Computed values

Calculations on high quartz (SiO₂) with CHGNet 0.3.0 (machine-learned potential) yield a volume of 14 Å³/atom. Experiment gives it a volume of 13.23 Å³/atom (diffraction). Calculations on GeBiSbTe₄ (P2, no. 3) (+2.4% biaxial strain in the (001) plane) with DFT (PBE) yield a volume of 35 Å³/atom. With DFT (PBEsol), we obtain for AlB2-type VB₂ a volume of 8 Å³/atom. Measurements on VB2 (P6/mmm) find a volume of 7.82 Å³/atom (diffraction). Calculations on InN (F-43m) with DFT (PBE) yield a bulk modulus of 121 GPa. Measurements on InN (wurtzite, P63mc) find a bulk modulus of 139 GPa (X-ray). Calculations on Nb8C5 (R-3m) with r2SCAN meta-GGA yield a density of 7.691 g/cm³, a mean distance to the nearest neighbour of 2.186 Å, a lattice constant a of 6.275 Å, a lattice constant c of 15.26 Å and a mean distance from the Nb site to its first shell of neighbours of 2.196 Å. Calculations on InGaSb₂ (P3m1, no. 156) with DFT-LDA yield a volume of 30 Å³/atom. Calculations on rock-salt NbC (Fm-3m) with DFT (PBE) yield a lattice constant a of 4.476 Å, a density of 7.770 g/cm³, a mean distance to the nearest neighbour of 2.238 Å, a shortest distance from Nb to its first shell of neighbours of 2.238 Å and a longest distance from Nb to its first shell of neighbours of 2.238 Å. Measurements on it find a = 4.461 Å (γ, fcc (rock-salt)) and a density of 7.79 g/cm³ (NaCl type, X-ray density). Calculations on GeSi₃ (P4̄m2, no. 115) with DFT (PBE) yield a lattice constant a of 3.912 Å, a lattice constant c of 5.526 Å, a density of 3.080 g/cm³ and a mean distance to the nearest neighbour of 2.386 Å.